[r²SCAN] Mn3AlC (Pm-3m), at 5 GPa: density of electronic states g(E) within roughly 0.2 eV on either side of the Fermi level = 0.572 states/eV per atom, spin polarization near the Fermi level = -36.70 %, maximum atom-resolved spin moment = 3.121 μB [experiment: Mn3AlC (perovskite type, Pm-3m) at ambient pressure: ordered moment 1.25 μB (for Mn)]
[GGA-PBE] hexagonal Ta5Si3 (P63/mcm), +2% biaxial strain in the (0001) plane: density of electronic states g(E) within roughly 0.4 eV on either side of the Fermi level = 0.670 states/eV per atom, strain-induced change in total energy = 17.82 meV atom⁻¹, direction-averaged in-plane stress σip (positive for tension) = 8.536 GPa
[HSE06] cubic SrF2 (Fm-3m): theoretical energy band gap = 8.79 eV
[MS2] chalcopyrite CdGeAs2 (remark: doubtful: the gap is so narrow that the bands may be crossed or inverted): theoretical smallest valence-to-conduction band gap at the same k-point = 0.109 eV [experiment: band gap 0.53 eV]